DFT results

When Mg2Sc (space group Fd-3m) is calculated with HSE06 hybrid DFT, the average volume per atom is 23 Å³/atom. When CaB2TiO6 (space group R-3c, no. 167) is calculated with r2SCAN meta-GGA, the average volume per atom is 11 Å³/atom. We ran SG4 on TaAl2Cu (space group P4/mmm, no. 123) and found that its average volume per atom is 15 Å³/atom. We ran BEEF-vdW on La3YO (space group Pm-3m, no. 221) and found that its average volume per atom is 28 Å³/atom. When rock-salt GaN (space group Fm-3m) (-1% uniaxial strain along [001]) is calculated with r2SCAN meta-GGA, the average volume per atom is 9 Å³/atom. In the lab, unstrained GaN (P63mc) shows a volume of 11.52 Å³/atom (diffraction). When NaIn2GaI4 (space group P2/m, no. 10) is calculated with rev-vdW-DF2, the average volume per atom is 39 Å³/atom. We ran DFT (PBEsol) on KNaTiF6 (space group P312) (+2% biaxial strain in the (10-10) plane) and found that its average volume per atom is 17 Å³/atom. We ran r2SCAN meta-GGA on ScInAl2N4 (space group P2/m, no. 10) and found that its average volume per atom is 10 Å³/atom. We ran HSE06 hybrid DFT on FePdPt2 (space group P4/mmm, no. 123) (-0.75% [110] uniaxial strain) and found that its average volume per atom is 15 Å³/atom. We ran DFT (PBEsol) on Ru (space group Im-3m) and found that its average volume per atom is 14 Å³/atom. When Ru (P63/mmc) is measured, the volume is 13.55 Å³/atom (diffraction). When Co2CuAl (space group Fm-3m, no. 225) is calculated with DFT (PBEsol), the average volume per atom is 11 Å³/atom. When Hf3TaN (space group Pm-3m, no. 221) is calculated with vdW-DF, the average volume per atom is 18 Å³/atom.